First-principles data

ordered W0.5Mo0.5N in Pmm2, +1.5% uniaxial strain along [010]; SevenNet-l3i5 (machine-learned potential) (remark: without LO-TO splitting); ω_max(Γ): 523 cm⁻¹
GaN in P6_3/mmc, at 6 GPa; rVV10; cell parameter a: 3.200 angstrom; cell parameter along the c axis: 6.258 angstrom; mass density: 5.011 g cm⁻³; average nearest-neighbor distance ⟨dNN⟩: 1.848 angstrom; d_min(N–first shell): 1.848 angstrom; largest N–ligand distance in the first coordination shell: 1.848 angstrom; vs lab value: GaN (P63mc) at ambient pressure: density 6.15 g/cm³ (298 K)
CoPd in Pmm2, spins ferromagnetic; DFT-PBEsol; density of states within about 0.2 eV of the Fermi energy: 1.038 states/eV per atom; near-EF spin polarization: -72.95 %; largest local spin magnetic moment μ_spin: 1.926 Bohr magnetons; vs lab value: CoPd (alloy, Fm-3m): ordered moment 2 μB (for Co, neutron diffuse scattering)
Pd2In in P6_3/mmc; PET-MAD-S 1.6 (machine-learned potential); V/N: 16.7 A^3/atom
Sn3GeSi2N8 in Pm, +2% uniaxial strain along [001]; HSE06@PBE; computed smallest valence-to-conduction band gap at the same k-point: 2.178 eV
KLiSe in P4/nmm; DFT-PBEsol; V/N: 23.8 A^3/atom; vs lab value: volume 24.62 Å³/atom (diffraction)
AgBS2 in I-42d; PET-OMat-S+D3(BJ) (machine-learned potential); elastic constant C11: 144.0 GPa; elastic constant C12: 92.87 GPa; elastic constant C13: 83.50 GPa; elastic constant C33: 110.4 GPa; elastic constant C44: -187.5 GPa
TiF3, two-dimensional (2D) nanosheet, -1% biaxial strain in its plane; HSEsol; largest local spin magnetic moment μ_spin: 0.929 Bohr magnetons
GaAl2N3 in P3m1; MACE-MPA-0+D3(BJ) (machine-learned potential); ΔHf: -1.24 eV/atom
Sn2S3Se in P3m1; PET-OMAD-S+D3(BJ) (machine-learned potential); V/N: 21.8 A^3/atom
CoNi3Si8 in Cmmm, +1.6% uniaxial strain along [010]; DFT-PBEsol; cell parameter a: 7.526 angstrom; cell parameter along the b axis: 10.87 angstrom; cell parameter along the c axis: 3.768 angstrom; mass density: 4.953 g cm⁻³; average nearest-neighbor distance ⟨dNN⟩: 2.304 angstrom; d_min(Ni–first shell): 2.315 angstrom
ordered Si0.5Ge0.5 in P-3m1, +2.4% biaxial strain in the (0001) plane; Tersoff (force field) (remark: without LO-TO splitting); ω_max(Γ): 503 cm⁻¹; vs lab value: Si0.5Ge0.5 (diamond-type random alloy, Fd-3m): highest zone-centre phonon 490 cm⁻¹ (film, 300 K, Raman scattering)
CdHgZn2S4 in P3m1, at 8 GPa; r2SCAN+D3(BJ); hole conductivity effective mass (directional harmonic mean): 0.434 m0
corundum-type In2O3 in R-3c; DFT-PBE; computed smallest valence-to-conduction band gap at the same k-point: 1.224 eV; vs lab value: In2O3 (Ia-3): optical gap 3.7 eV (roughly, the onset of strong absorption, above a weak onset, at an unstated temperature)
Ru in Fm-3m; MACE-MPA-0 (machine-learned potential); V/N: 14.0 A^3/atom; vs lab value: Ru (P63/mmc): volume 13.57 Å³/atom (diffraction)
Cd4Hg4S7Se in Pm; DFT-PBEsol; d_min(Hg–first shell): 2.533 angstrom; largest Hg–ligand distance in the first coordination shell: 2.642 angstrom
PbZrO3 in Pnma; MACE-MPA-0 (machine-learned potential) (remark: doubtful); V/N: 14.6 A^3/atom; vs lab value: PbZrO3 (Pbam): volume 14.27 Å³/atom (100 K, diffraction)
InGaAl2O6 in R3; DFT (LDA); CBM effective mass: 0.28 m0
Pt2Ni2GeSi3 in Pm; PET-OMat-S (machine-learned potential) (remark: without LO-TO splitting); ω_max(Γ): 382 cm⁻¹
ordered Ta0.5Nb0.5N in P3m1, -2% uniaxial strain along [11-20]; DFT-PBEsol; cell parameter a: 2.951 angstrom; cell parameter along the c axis: 16.68 angstrom; mass density: 12.12 g cm⁻³; average nearest-neighbor distance ⟨dNN⟩: 2.182 angstrom; d_min(Ta–first shell): 2.178 angstrom; largest Ta–ligand distance in the first coordination shell: 2.206 angstrom
GaSb-I; SevenNet-0 (machine-learned potential); Hill shear modulus: 16.15 GPa; Hill-averaged Young's modulus: 42.85 GPa; elastic constant C11: 58.63 GPa; elastic constant C12: 32.53 GPa; elastic constant C44: 18.62 GPa; Poisson's ratio (Voigt–Reuss–Hill average): 0.327; vs lab value: shear modulus 34 GPa (polycrystal, 298 K), Young's modulus 76 GPa (sphalerite), C11 88.5 GPa (ZnS type, single crystal, adiabatic), C12 40.33 GPa (298 K, ultrasonic wave velocities), C44 44.4 GPa, Poisson's ratio 0.31 (zincblende)
Ba3Mn2O8 in R-3m; DFT-PBE; largest local spin magnetic moment μ_spin: 1.721 Bohr magnetons
CoCrO4 in Cmcm, +0.8% biaxial strain in the (010) plane; DFT-PBE; computed energy gap: 0.00 eV
AlBiSc2O6 in R32; DFT-r2SCAN; hole conductivity effective mass (directional harmonic mean): 3.903 m0
Ga3N2As in Imm2, +6.75% shear strain between [100] and [010]; SevenNet-0 (machine-learned potential); energy relative to the unstrained structure: 4.428 meV atom⁻¹; σ_shear: 1.361 GPa
YTaBr7Cl in P1, +1.2% biaxial strain in the (100) plane; DFT-HSE06; computed smallest valence-to-conduction band gap at the same k-point: 2.427 eV
InGa2AlO6 in Cm; HSE06@PBE; computed energy gap: 3.78 eV
In2NSb in R3m; DFT-PBEsol; V/N: 23.5 A^3/atom
PbCdS2 in R-3m, on the lattice of PbCdSe2; DFT-PBEsol; average nearest-neighbor distance ⟨dNN⟩: 2.887 angstrom; mean S-site bond distance (CN = 6): 2.937 angstrom
CoNiSi2 in P21, -1% uniaxial strain along [100]; DFT-PBEsol; computed energy gap: 0.00 eV
TiS2 in P-3m1, +3% biaxial strain in the (0001) plane; PBE+D3(BJ); out-of-plane strain ε⊥ for the (0001) orientation: -1.135 %
Fe2PdPt3Ni2 in Pmmm; MACE-MPA-0 (machine-learned potential) (remark: without LO-TO splitting); ω_max(Γ): 240 cm⁻¹